Computed values

1. trigonal LaPbPd [P31m]: DFT (r2SCAN) length of lattice vector a 7.857 Å, unit-cell parameter c 4.215 Å
2. ZrO2 [Pca21], Sb substituting for Zr, 1 in 16: hybrid DFT (HSE06) length of lattice vector a 5.288 Å, lattice parameter b 5.064 Å, unit-cell parameter c 5.091 Å, mean dopant-site bond length (CN = 7) 2.211 Å, lattice volume change on a per-atom basis 0.659 %
3. cubic CaF6Si [Fm-3m]: DFT (r2SCAN) length of lattice vector a 7.867 Å
4. tetragonal Ag3CuZn12 [P4/mmm], Hg_Ag defect (site 2 of 2), 16.7% Hg doping: DFT (r2SCAN) (remark: doubtful: the k-mesh, or the interpolation on it, may be too coarse) length of lattice vector a 3.852 Å, unit-cell parameter c 15.72 Å
5. rhombohedral N7Ti4Zr3 [R-3m], C_N defect (site 4 of 4), 4.76% C doping: DFT (r2SCAN) length of lattice vector a 3.116 Å, unit-cell parameter c 53.19 Å, mean dopant-site bond length (CN = 6) 2.247 Å, lattice volume change on a per-atom basis 0.480 %
6. monoclinic BiHO6Se2 [Cc]: HSE06+D3 length of lattice vector a 5.433 Å, lattice parameter b 7.772 Å, unit-cell parameter c 14.43 Å, density ρ 5.057 g cm⁻³, avg. NN distance rNN 1.592 Å, β angle of the conventional unit cell 90.64 deg; vs experiment: a = 5.541, b = 6.675, c = 15.476 Å (single crystal, 173 K, single-crystal X-ray diffraction, on the paper's own axes)
7. ZnS [P3m1], I substituting for S (site 6 of 8), 1 in 24: DFT (r2SCAN) length of lattice vector a 3.838 Å, unit-cell parameter c 25.25 Å, mean dopant-site bond length (CN = 4) 2.778 Å, lattice volume change on a per-atom basis 3.053 %
8. stannite CdCu2Se4Sn: DFT (r2SCAN) length of lattice vector a 5.859 Å, unit-cell parameter c 11.46 Å; vs experiment: a = 5.826 Å (tetragonal)
9. orthorhombic ordered Si0.5Ge0.5 [Pmmn]: DFT (r2SCAN) length of lattice vector a 3.907 Å, lattice parameter b 6.460 Å, unit-cell parameter c 6.772 Å
10. monoclinic Cd2Hg3STe4 [Cm]: DFT (r2SCAN) length of lattice vector a 7.880 Å, lattice parameter b 4.562 Å, unit-cell parameter c 18.74 Å, density ρ 6.813 g cm⁻³, avg. NN distance rNN 2.754 Å, average nearest-neighbor distance around Cd (CN = 4) 2.743 Å
11. GeSiO4 [Cmmm], H substituting for O (next to 1 Ge and 2 Si), 1 in 16: DFT (r2SCAN) length of lattice vector a 6.028 Å, lattice parameter b 6.154 Å, unit-cell parameter c 2.811 Å, mean dopant-site bond length (CN = 3) 1.916 Å, lattice volume change on a per-atom basis 1.878 %
12. trigonal H6K2NiPd [P-3m1], Cu_Ni defect, substitution level 1/6: DFT (r2SCAN) length of lattice vector a 5.627 Å, unit-cell parameter c 4.962 Å, mean dopant-site bond length (CN = 6) 1.771 Å, lattice volume change on a per-atom basis 0.321 %
13. triclinic Hf5In2 [P-1], Zn_In defect, substitution level 1/8: DFT (PBEsol) length of lattice vector a 3.113 Å, lattice parameter b 6.863 Å, unit-cell parameter c 7.638 Å, mean dopant-site bond length (CN = 12) 3.077 Å, lattice volume change on a per-atom basis -1.004 %
14. tetragonal ordered LaGa0.5Al3.5 [P-4m2], Tl_Al defect (site 3 of 5), 2.86% Tl doping: DFT (PBEsol) length of lattice vector a 4.352 Å, unit-cell parameter c 11.03 Å, mean dopant-site bond length (CN = 4) 2.726 Å, lattice volume change on a per-atom basis 1.087 %
15. B19 TiPt [Pmma], Zr substituting for Ti, 12.5% Zr: DFT (r2SCAN) length of lattice vector a 4.644 Å, lattice parameter b 2.780 Å, unit-cell parameter c 4.902 Å, mean dopant-site bond length (CN = 12) 2.872 Å, lattice volume change on a per-atom basis 2.392 %
16. trigonal Hg2Se3Zn [P3m1]: DFT (r2SCAN) length of lattice vector a 4.235 Å, unit-cell parameter c 10.49 Å, density ρ 7.167 g cm⁻³, avg. NN distance rNN 2.561 Å, shortest interatomic distance 2.444 Å
17. tetragonal In11La3Pd [P4/mmm]: DFT (r2SCAN) length of lattice vector a 4.768 Å, unit-cell parameter c 17.13 Å
18. tetragonal Ge3Ir4SiY2 [P-4m2]: DFT (r2SCAN) length of lattice vector a 4.172 Å, unit-cell parameter c 10.03 Å
19. antiferroelectric CKN: hybrid DFT (HSE06) length of lattice vector a 4.233 Å, lattice parameter b 6.180 Å, unit-cell parameter c 5.309 Å, density ρ 1.557 g cm⁻³, avg. NN distance rNN 1.732 Å, shortest interatomic distance 1.166 Å; vs experiment: a = 4.187 Å (45 K, time-of-flight neutron powder diffraction, on the paper's own axes); CKN (cubic, Fm-3m): density 1.52 g/cm³ (298 K)
20. rhombohedral Gd7I12Ru [R-3], Hf_Gd defect (6-fold site), substitution level 1/14: DFT (PBEsol) (remark: doubtful) length of lattice vector a 15.49 Å, unit-cell parameter c 10.41 Å, mean dopant-site bond length (CN = 6) 2.910 Å, lattice volume change on a per-atom basis -2.040 %
21. In3AlP4 [I-42m], Zn substituting for In (site 1 of 2), 1 in 12: DFT (r2SCAN) length of lattice vector a 5.746 Å, unit-cell parameter c 11.57 Å, mean dopant-site bond length (CN = 4) 2.396 Å, lattice volume change on a per-atom basis -1.588 %
22. rhombohedral Ag2Al2Cu [R3m]: DFT (r2SCAN) length of lattice vector a 2.858 Å, unit-cell parameter c 32.91 Å
23. CsCl-type RuSi [Pm-3m], Hf_Ru defect, substitution level 1/16: DFT (r2SCAN) length of lattice vector a 2.941 Å, mean dopant-site bond length (CN = 8) 2.643 Å, lattice volume change on a per-atom basis 2.551 %
24. monoclinic Ag2In2Se6Si [Cc], Pb_In defect (site 1 of 2), substitution level 1/8: DFT (r2SCAN) length of lattice vector a 12.85 Å, lattice parameter b 7.525 Å, unit-cell parameter c 12.85 Å, mean dopant-site bond length (CN = 4) 2.860 Å, lattice volume change on a per-atom basis 0.836 %
25. monoclinic Ga8S2Se3Te3 [Cm], Cd_Ga defect (site 4 of 8), substitution level 1/16: r2SCAN+D3(BJ) length of lattice vector a 33.00 Å, lattice parameter b 3.878 Å, unit-cell parameter c 6.673 Å, mean dopant-site bond length (CN = 4) 2.569 Å, lattice volume change on a per-atom basis 0.005 %
26. LiGaSi2O6 [C2/c], Bi substituting for Si, 1 in 8: hybrid DFT (HSE06) length of lattice vector a 10.12 Å, lattice parameter b 8.976 Å, unit-cell parameter c 5.354 Å, mean dopant-site bond length (CN = 4) 2.087 Å, lattice volume change on a per-atom basis 9.653 %
27. tetragonal DyNi2P2 [I4/mmm]: DFT (PBEsol) length of lattice vector a 3.798 Å, unit-cell parameter c 9.399 Å
28. monoclinic ordered In0.6Al0.4P [Cm]: DFT (PBEsol) length of lattice vector a 6.990 Å, lattice parameter b 4.047 Å, unit-cell parameter c 16.65 Å, density ρ 3.940 g cm⁻³, avg. NN distance rNN 2.431 Å, average nearest-neighbor distance around Al (CN = 4) 2.414 Å
29. triclinic AsCd2P3Si2 [P1]: hybrid DFT (HSE06) length of lattice vector a 10.51 Å, lattice parameter b 10.51 Å, unit-cell parameter c 11.54 Å
30. Sn3Ge4Si5 [Pm]: DFT (r2SCAN) length of lattice vector a 7.108 Å, lattice parameter b 4.102 Å, unit-cell parameter c 10.05 Å
31. orthorhombic C4NbTaTi2 [Pmmm], P_C defect (next to 2 Ta and 4 Ti), substitution level 1/16: DFT (r2SCAN) length of lattice vector a 3.141 Å, lattice parameter b 4.458 Å, unit-cell parameter c 6.285 Å, mean dopant-site bond length (CN = 6) 2.363 Å, lattice volume change on a per-atom basis 2.869 %
32. monoclinic HfPt2S8Sn [Cm], In_Sn defect, substitution level 1/4: r2SCAN+D3(BJ) length of lattice vector a 23.14 Å, lattice parameter b 3.591 Å, unit-cell parameter c 6.129 Å, mean dopant-site bond length (CN = 6) 2.583 Å, lattice volume change on a per-atom basis -0.942 %